First-principles data

compound, symmetry, case, observed, method, remark, result
CdZnS2, Pmm2, -, -, r2SCANh, -, calculated widest band gap in the vicinity of the Fermi level 2.498 eV; calculated gap between the highest occupied and lowest unoccupied levels 2.498 eV
Ga3P2As, P6_3mc, -, -, hybrid DFT (HSE06), -, calculated widest band gap in the vicinity of the Fermi level 1.790 eV; calculated gap between the highest occupied and lowest unoccupied levels 1.790 eV
niobium oxytribromide, P-42_1m, "neutral Br vacancy (V_Br) (1-fold site), 40-atom host supercell", -, HSE06+D3(BJ), -, calculated widest band gap in the vicinity of the Fermi level 1.595 eV; calculated gap between the highest occupied and lowest unoccupied levels 1.225 eV; net spin magnetic moment per cell 1 Bohr magnetons; maximum atom-resolved spin moment 0.282 Bohr magnetons
InSbSe, -, "Te substituting for Sb (site 2 of 2) in a sheet, 1 in 12", -, SG4, -, calculated widest band gap in the vicinity of the Fermi level 1.191 eV; calculated gap between the highest occupied and lowest unoccupied levels 0.000 eV
AgCuCdGeSe4, I-4, "Ga at the Cd position (Ga_Cd), 1 of 4 replaced", -, hybrid DFT (HSE06), -, calculated widest band gap in the vicinity of the Fermi level 0.291 eV; calculated gap between the highest occupied and lowest unoccupied levels 0.000 eV
CaIrO3-type magnesium metagermanate, -, "S at the O position (S_O) (4-fold site), 1 of 18 replaced", "undoped MgGeO3 (Pbca): optical gap = 5.68 eV (polycrystal, 295 K, diffuse reflectance)", hybrid DFT (HSE06), -, calculated widest band gap in the vicinity of the Fermi level 2.830 eV; calculated gap between the highest occupied and lowest unoccupied levels 2.830 eV
Mg3MnO4 (magnesium manganese oxide), Cmmm, "Al at the Mn position (Al_Mn), 1 of 8 replaced", -, hybrid DFT (HSE06), "doubtful: the moment doesn't fit the electron count, so bands are partly filled on this k-mesh", calculated widest band gap in the vicinity of the Fermi level 3.293 eV; calculated gap between the highest occupied and lowest unoccupied levels 0.000 eV; net spin magnetic moment per cell 5.501 Bohr magnetons; maximum atom-resolved spin moment 4.413 Bohr magnetons
tribarium silicate, I4/mcm, "Mo at the Si position (Mo_Si), 1 of 4 replaced", -, hybrid DFT (HSE06), -, calculated widest band gap in the vicinity of the Fermi level 1.737 eV; calculated gap between the highest occupied and lowest unoccupied levels 1.707 eV; net spin magnetic moment per cell 2 Bohr magnetons